Q: What does PBE give for NiZnSn4 in I4/mcm?
A: The total magnetic moment per atom is 0.00 μB/atom.

Task: estimate the PET-OMat-S (machine-learned potential) result for AgAs$_3$ in No. 221 (remark: doubtful: the cell is unstable against strain in DFT).
Answer: second-order elastic constant C$_{11}$ 52.74 GPa, second-order elastic constant C$_{12}$ 78.10 GPa and second-order elastic constant C$_{44}$ -10.87 GPa

Q: What does MACE-MPA-0 (machine-learned potential) give for RuNiSi$_2$ in No. 4?
A: The formation energy per atom is -0.57 eV/atom.

Task: estimate the PET-OMat-S (machine-learned potential) result for Pb$_2$SSe in No. 123.
Answer: formation energy per atom -0.55 eV/atom

Q: What does PET-MAD-S 1.6 (machine-learned potential) give for In$_3$Al$_2$PSb$_4$ in No. 160?
A: The lowest optical phonon frequency at Γ (imaginary shown as negative) is 27.54 cm^-1.

Q: What does revPBE give for FeMnF4 in Cmmm?
A: The highest spin moment of any atom is 4.631 μ_B.

Q: What does LDA give for Al$_3$V$_2$As$_3$ in No. 155?
A: The near-Fermi-level density of states (DOS, window half-width ≈ 0.2 eV) is 0.572 states/eV per atom, the DOS spin polarization near E$_F$ is -33.77 % and the highest spin moment of any atom is 1.313 μ_B.

Q: What does PBE give for quartz (SiO$_2$) in No. 152 (at 20 GPa) (remark: without LO-TO splitting)?
A: The highest phonon wavenumber at q = 0 (without LO–TO splitting) is 1119 cm^-1.
In the lab, SiO2 (P3221) at ambient pressure shows a highest zone-centre phonon of 1157 cm⁻¹ (1.5 K, infrared reflectivity fit).

Task: estimate the PBEsol result for HfVS$_4$ in No. 115.
Answer: total magnetic moment per atom 0.17 μB/atom

Q: What does LDA give for PtCu in P3m1?
A: The mean atomic volume is 13.0 A^3/atom.

Task: estimate the LDA result for rock-salt TiN (+3.6% biaxial strain in the (001) plane).
Answer: near-Fermi-level density of states (DOS, window half-width ≈ 0.2 eV) 0.426 states/eV per atom, average electron speed at the Fermi level 6.996 10⁵ m/s, strain energy 48.48 meV per atom and average in-plane normal stress (+ tensile, − compressive) 21.86 GPa

Q: What does PET-OMAD-S (machine-learned potential) give for delafossite ScCuO2 in R-3m (+2.4% uniaxial strain along [0001])?
A: The strain energy is 6.625 meV per atom and the uniaxial tensile stress (negative in compression) is 7.102 GPa.

Q: What does SevenNet-0 (machine-learned potential) give for Mg$_3$CdCu$_4$O$_8$ in No. 38?
A: The mean atomic volume is 11.7 A^3/atom.

Q: What does SevenNet-0 (machine-learned potential) give for MgCu2S2Se in P3m1?
A: The mean atomic volume is 20.5 A^3/atom.

Q: What does r2SCAN give for TaTiSi4 in Amm2 (on the lattice of ZrTiSi4)?
A: The near-Fermi-level density of states (DOS, window half-width ≈ 0.2 eV) is 0.438 states/eV per atom.

Task: estimate the LDA result for Pb$_2$Ge$_2$Se$_3$Te$_3$ in No. 8 (+1.5% uniaxial strain along [010]).
Answer: lattice parameter a 18.74 Å, b 4.116 Å, c-axis length 7.042 Å, calculated density 7.429 g/cm³, average nearest-neighbor distance ⟨d$_{NN}$⟩ 2.755 Å and shortest bond length from Te to its first coordination sphere 2.753 Å

Q: What does HSE06+D3(BJ) give for a freestanding sheet of ScAsSe$_2$Te?
A: The calculated min. direct gap is 0.615 eV.

Q: What does PBEsol give for Ni in No. 229?
A: The near-Fermi-level density of states (DOS, window half-width ≈ 0.2 eV) is 1.685 states/eV per atom, the average electron speed at the Fermi level is 2.662 10⁵ m/s, the DOS spin polarization near E$_F$ is -58.14 % and the highest spin moment of any atom is 0.522 μ_B.
Experiment gives Ni (Fm-3m) an ordered moment of 0.6 μB (for Ni, reduced to saturation at 0 K).

Task: estimate the PBE result for HfTiN$_2$ in No. 59.
Answer: largest N–ligand distance in the first coordination shell 2.238 Å

Q: What does PBEsol give for Hf2ZrTiO8 in C222 (+3.6% biaxial strain in the (001) plane, other dimensions held) (remark: doubtful)?
A: The electron effective mass m* is 1.02 m_0.

Q: What does r2SCAN+rVV10 give for Li12Mn4SO11 in Amm2 (remark: not the ground state)?
A: The mean atomic volume is 10.5 A^3/atom.

Task: estimate the MACE-MPA-0 (machine-learned potential) result for Pt$_4$PdNi$_3$Si$_8$ in No. 6.
Answer: lowest optical phonon frequency at Γ (imaginary shown as negative) 58.10 cm^-1

Q: What does PBE0@PBE give for Cs$_2$GeCl$_6$ in No. 225 (-2.25% biaxial strain in the (001) plane)?
A: The calculated min. direct gap is 4.134 eV.

Q: What does PBEsol give for CuTiO2 in R-3m (+4.5% biaxial strain in the (0001) plane, other dimensions held)?
A: The average nearest-neighbor distance ⟨d$_{NN}$⟩ is 1.936 Å, the shortest bond length from O to its first coordination sphere is 1.892 Å and the largest O–ligand distance in the first coordination shell is 2.067 Å.